Simulation summary

Measurements on TiSe (P63/mmc) find a volume of 17.06 Å³/atom (diffraction). PBEsol gives TiSe (P63/mmc) a volume of 16.5 Å³ per atom.
In the lab, unstrained TiO2 (P42/mnm) shows a volume of 10.41 Å³/atom (diffraction). PBEsol gives O₂Ti(B) (-0.5% uniaxial strain along [100]) a volume of 11.8 Å³ per atom.
LDA predicts that Co₂Si₂Zr (I4/mmm) has a volume of 12.8 Å³ per atom.
PET-OMat-S (machine-learned potential) predicts that Mg2Cd3Se3Te2 (R3m) has a volume of 31.3 Å³ per atom.